At the r²SCAN+D3(BJ) level, trigonal ZrPt<sub>2</sub>SSe<sub>5</sub> (space group P3m1, #156) shows a volume of 22.1 Å³ per atom.
At the PET-MAD-S 1.6 (machine-learned potential) level, tetragonal Nb<sub>4</sub>O<sub>5</sub> (space group P4<sub>2</sub>/nmc, #137) shows a volume of 11.9 Å³ per atom. As measured, Nb4O5 (P42/nmc) has a volume of 11.83 Å³/atom (diffraction).
According to PET-OMAD-S (machine-learned potential), Zr4TiMg5 (space group P4/mmm) (-1% biaxial strain in the (001) plane) has a volume of 20.5 Å³ per atom.
According to r²SCAN+rVV10, trigonal Sn<sub>2</sub>ZrS<sub>4</sub>Te<sub>2</sub> (space group P-3m1, #164) (-1.5% strain applied along the [11-20] axis) has a volume of 25.9 Å³ per atom.